First-principles data

Q: What does DFT-LDA give for orthorhombic Al2B2N3Sb (Amm2) (under an applied pressure of 4 GPa)?
A: The average DOS within approximately ±0.2 eV of the Fermi level is 0.163 states/eV per atom.

Task: estimate the BLYP result for orthorhombic CoFeNiPt (Pmmm).
Answer: average DOS within approximately ±0.2 eV of the Fermi level 0.680 states/eV per atom, ⟨vF⟩ 3.830 10⁵ m/s, spin polarization around the Fermi energy -34.63 % and maximum local spin moment 2.815 μ_B

Task: estimate the GGA-PBEsol result for KAgPbN2 (P-4m2).
Answer: average DOS within approximately ±0.2 eV of the Fermi level 1.004 states/eV per atom

Task: estimate the DFT-LDA result for hexagonal rhenium diboride (uniaxial strain ∥ [1-100]: -2%).
Answer: average DOS within approximately ±0.2 eV of the Fermi level 0.218 states/eV per atom

Task: estimate the GGA-PBEsol result for hexagonal ReRu9 (P-6m2).
Answer: average DOS within approximately ±0.2 eV of the Fermi level 0.785 states/eV per atom

Q: What does DFT-LDA give for rhombohedral GeSbScTe4 (R3m) (biaxially strained by +1% in the (0001) plane)?
A: The average DOS within approximately ±0.2 eV of the Fermi level is 0.067 states/eV per atom.

Q: What does GGA-PBEsol give for GeSi3C4 (R3m) (at 5 GPa) (remark: doubtful: the k-mesh, or the interpolation on it, may be too coarse)?
A: The average DOS within approximately ±0.2 eV of the Fermi level is 0.090 states/eV per atom.

Q: What does DFT-LDA give for orthorhombic CoHSe2 (Cmcm)?
A: The average DOS within approximately ±0.2 eV of the Fermi level is 0.480 states/eV per atom.

Task: estimate the GGA-PBE result for orthorhombic HfN4TiZr2 (Pmm2) (biaxially strained by +1% in the (001) plane).
Answer: average DOS within approximately ±0.2 eV of the Fermi level 0.302 states/eV per atom

Task: estimate the GGA-PBEsol result for trigonal CNNbV (P3m1) (ε_biax = +3% in the (11-20) plane, all other strains zero).
Answer: average DOS within approximately ±0.2 eV of the Fermi level 0.539 states/eV per atom and ⟨vF⟩ 3.300 10⁵ m/s

Q: What does vdW-DF-C09 give for rhombohedral AsGaSe2Te (R3m)?
A: The average DOS within approximately ±0.2 eV of the Fermi level is 0.155 states/eV per atom.

Q: What does GGA-PBE give for trigonal CNNb2 (P3m1) (ε_biax = +3% in the (0001) plane, all other strains zero)?
A: The average DOS within approximately ±0.2 eV of the Fermi level is 0.702 states/eV per atom.

Task: estimate the GGA-PBEsol result for MnP-type FeP (Pnma) (+1.5% shear strain between [100] and [001]).
Answer: average DOS within approximately ±0.2 eV of the Fermi level 0.286 states/eV per atom, maximum local spin moment 0.580 μ_B, strain energy Es 1.241 meV/atom and shear component of the stress tensor 2.414 GPa
In the lab, unstrained FeP (orthorhombic MnP-type, Pnma) shows an ordered moment of 0.4 μB (for Fe, neutron powder diffraction).

Task: estimate the r2SCAN meta-GGA result for TiSi2-type titanium digermanide (+5.4% [010]/[001] shear strain).
Answer: average DOS within approximately ±0.2 eV of the Fermi level 0.330 states/eV per atom

Q: What does WC give for orthorhombic platinum monosilicide (under an applied pressure of 1.5 GPa)?
A: The average DOS within approximately ±0.2 eV of the Fermi level is 0.229 states/eV per atom.

Task: estimate the PW91+U result for SrFe2ZrO6 (P4/mmm) (at 12 GPa).
Answer: average DOS within approximately ±0.2 eV of the Fermi level 0.384 states/eV per atom, spin polarization around the Fermi energy -53.82 % and maximum local spin moment 3.578 μ_B